Compound, Space group, System, experiment, Method, Remark, Result
monoclinic La₄Y₂O₉, C2/m, (001)-plane biaxial strain: +3%, -, PBE, -, volume 16 Å³/atom
rhombohedral Al₂PSb, R3m, under 4 GPa pressure, -, PBE+D3(BJ), -, mean electron mass 0.33 m_e
BiInSeTe₂, -, freestanding sheet, -, RPBE, doubtful, ionization energy 4.9 eV
tetragonal Ba₂FeSnO₆, P4/mmm, under uniaxial strain of -2.25% in the [001] direction, -, PBE, -, largest spin moment on one atom 3.102 μB
trigonal LaCuO₂, P3m1, -, -, rSCAN, -, calculated band gap 0.0 eV
ReTe₂, -, freestanding sheet, -, MACE-MPA-0 (machine-learned potential), -, mean in-plane Young's modulus of the sheet 9.24 N/m
trigonal RuRhCo₂, P3m1, (0001)-plane biaxial strain: +0.75%, -, LDA, -, volume 12 Å³/atom
hcp Hf, -, -, volume = 22.35 Å³/atom (diffraction), RPBE, -, volume 23 Å³/atom
YInGa2N4, I-4, -, -, SCAN, -, hole mass (harmonic mean over directions) 1.312 m_e
Re₂SSe₃, -, "freestanding sheet, keeping the W₂SSe₃ lattice", -, PBEsol, doubtful, work function 4.3 eV
trigonal CdZnSe₂, P3m1, -, -, PBE+D3, -, energy relative to the Pmc21 structure 17.36 meV/atom
monoclinic Li₃Zn₂SbO₆, C2/m, -, -, AM05, -, volume 10 Å³/atom